Calculated properties

CO2-III (space group Cmce), +2.25% biaxial strain in the (010) plane, other dimensions held by DD-RSH-CAM => calculated smallest direct gap 12.95 eV
In₃Al₂P₅ (space group #160) by r2SCAN => calculated smallest direct gap 1.696 eV [experiment: In3Al2P5 (alloy, P63mc): band gap 2.23 eV (nanostructure, 300 K, photoluminescence)]
NaSeO₄ (space group #2) by HSE06 => calculated smallest direct gap 5.157 eV
AgInTeS (space group #24), +2% [100] uniaxial strain, lateral dimensions fixed by PBEsol (remark: doubtful: the gap is so narrow that the bands may be crossed or inverted) => calculated smallest direct gap 0.128 eV
HfOI₂ (space group #160), at a pressure of 1.5 GPa by HSE06+D3 => calculated smallest direct gap 1.861 eV, median energy of the optical transitions 6.361 eV
ZnAl₂SnN₄ (space group #6) by GW (G₀W₀@PBE) => calculated smallest direct gap 1.918 eV
InAl₃As₃Bi (space group #38) by mBJ => calculated smallest direct gap 0.691 eV
indium monosulfide (space group #194) by HSE06+D3 => calculated smallest direct gap 1.824 eV, hole mass (harmonic mean over directions) 0.434 m_e [experiment: InS (Pnnm): smallest direct gap 2.44 eV (single crystal, 300 K, optical measurements)]